Simulation summary

Nb (Im-3m), -1% uniaxial strain along [001]
functional: rev-vdW-DF2
mean atomic volume: 17.8 A^3/atom
experiment: unstrained Nb (Im-3m): volume 18.07 Å³/atom (diffraction)

Sn₃Br₂I₄ (P-3m1, #164), at 2 GPa
functional: GW (G0W0 from r2SCAN)
calculated band gap: 2.39 eV

AgAuBr₄ (C2/m, #12)
functional: DFT (r2SCAN)
remark: doubtful: it includes the strain energy of another functional's geometry
enthalpy of formation: -0.39 eV atom⁻¹

C₄H₂N₄S₄ (C2/c, #15), at 3 GPa
functional: r2SCAN+D3(BJ)-ATM
CBM effective mass: 2.46 m_e

D023 MnPd3 (I4/mmm)
functional: PBEsol+DMFT
remark: not the ground state
max. long-lived d moment (PM state): 4.062 μB
largest instantaneous d-electron local moment: 4.146 μB

urea phase IV (CH₄N₂O)
functional: RS-DDH
calculated smallest direct gap: 9.079 eV

Au3PO4 (P-43m)
functional: MACE-MPA-0 (machine-learned potential)
mean atomic volume: 15.0 A^3/atom

Ga₃N₂As (R32, #155)
functional: rVV10
enthalpy of formation: -0.04 eV atom⁻¹

LuCu₅ (F-43m, #216)
functional: DFT-PBEsol
density of states within about 0.2 eV of the Fermi energy: 0.539 states/eV per atom

orthorhombic beryllium silicon nitride (Pna2₁, #33), -1% biaxial strain in the (010) plane
functional: hybrid DFT (HSE06)
calculated band gap: 6.51 eV

Ti7W5 (Cmmm), -3% biaxial strain in the (001) plane
functional: PET-MAD-S 1.6 (machine-learned potential)
mean atomic volume: 16.1 A^3/atom

ZnAl₂SiN₄ (I-42m, #121), on the lattice of ZnAl2GeN4
functional: hybrid DFT (HSE06)
calculated smallest direct gap: 4.811 eV